Formula; Space group; Case; Theory; Remark; Result; expt.
In₂SeS; #160; -; LDA; -; conduction-band effective mass 0.08 m_0; -
La₂Y₂Sc₃AlO₁₂; #81; -; PBEsol; doubtful: the cell and its end members may not have kept one structure; ΔH_mix relative to LaYAl₂O₆ (I4̄2m) and LaYSc₂O₆ (I4̄2m) 9.784 meV per atom; -
TaNb₂N₃; #38; Hf replacing Ta, substitution level 1/5; optB88-vdW; doubtful: it includes the strain energy of another functional's geometry; energy of substitution -0.46 eV; -
Cd₂AsBr; #156; (112̄0)-oriented surface, 6.7 Å thick film; PBE; -; CBM depth below vacuum 4.16 eV; -
Pb₂HfTiO₆; #160; -; PBE; -; E_f -2.44 eV/atom; -
In₆Ga₆P₉Sb₂As; #6; -; PBE+D3(BJ); doubtful: it includes the strain energy of another functional's geometry; ΔH_mix relative to In₂Ga₂P₃As (Pmm2) and In₂Ga₂P₃Sb (Pmm2) 2.339 meV per atom; -
body-centered cubic V; -; -; PW91; -; "density of electronic states g(E) within roughly 0.4 eV on either side of the Fermi level 1.580 states/eV per atom; free-carrier plasma energy averaged over all directions 8.446 eV; directionally averaged resistivity–mean free path product 3.344 10⁻¹⁶ Ω m²"; plasma energy 4.92 eV (from infrared Drude fit, optical)
trigonal LiNbO₃; -; -; PET-MAD-S 1.6 (machine-learned potential); -; volume per atom 10.5 Å3/atom; volume 10.61 Å³/atom (293 K, diffraction)